Computed values

Compound; Symmetry; measured; Method; Result
tetragonal Cd2CuInSe4; I-42m, #121; Cd2CuInSe4 (alloy, F-43m): band gap 1.05 eV; HSEsol; theoretical energy band gap 1.01 eV
cubic Cl8MnNa6; Fm-3m, #225; volume 23.59 Å³/atom (diffraction); r2SCAN+U; volume per atom 23.2 A^3/atom
tetragonal Bi2IInO4; P4/mmm, #123; -; r²SCAN; formation energy per atom -1.36 eV atom⁻¹
tetragonal Eu4MnS5; I4, #79; -; GGA-PBE; volume per atom 23.7 A^3/atom
monoclinic Hf3O7Sr; Cm, #8; -; r²SCAN; theoretical energy band gap 4.45 eV
hexagonal Mn6ScSn6; P6/mmm, #191; -; r²SCAN; volume per atom 19.0 A^3/atom
triclinic K3O4V; P-1, #2; -; an optimally tuned hybrid (PBE-based); "theoretical energy difference ΔEg between the smallest direct and fundamental band gaps using the optimally tuned (OT) hybrid 0.09 eV; tuned short-range Hartree–Fock exchange fraction 30.0 %; ⟨r²⟩ − ⟨r⟩² of the Wannier function used for tuning 3.87 Å²"
orthorhombic BaCrLaO4; Cmc21, #36; -; r2SCAN+U; volume per atom 14.2 A^3/atom
cubic MnMo2O4; Fd-3m, #227; -; r2SCAN+U+rVV10; volumetric mass density 5.92 g cm⁻³
tetragonal F5FeMn; P4/n, #85; -; r2SCAN+U; formation energy per atom -2.72 eV atom⁻¹
hexagonal Be8Si4Te3Zr9; P-62m, #189; -; r²SCAN; "shear modulus of elasticity 101 GPa; Young's modulus of elasticity 238 GPa"
monoclinic BrHgI; P21/m, #11; -; r2SCAN+D4; volume per atom 37.1 A^3/atom
rhombohedral Rb3Sb7; R3c, #161; -; r2SCAN+rVV10; "volumetric mass density 4.37 g cm⁻³; decomposition energy (negative if stable) 31 meV atom⁻¹; cohesion energy 2.53 eV atom⁻¹"
wurtzite LiBr; P63mc; LiBr (Fm-3m): band gap 7.9 eV; GGA-PBE; theoretical minimum vertical gap between the valence and conduction bands 4.91 eV
orthorhombic AlCoCrO4; Imma, #74; -; r2SCAN+U; volume per atom 9.9 A^3/atom
tetragonal Al2CaSe4; P4/nbm, #125; -; r²SCAN; total magnetic moment per atom 0.00 μ_B/atom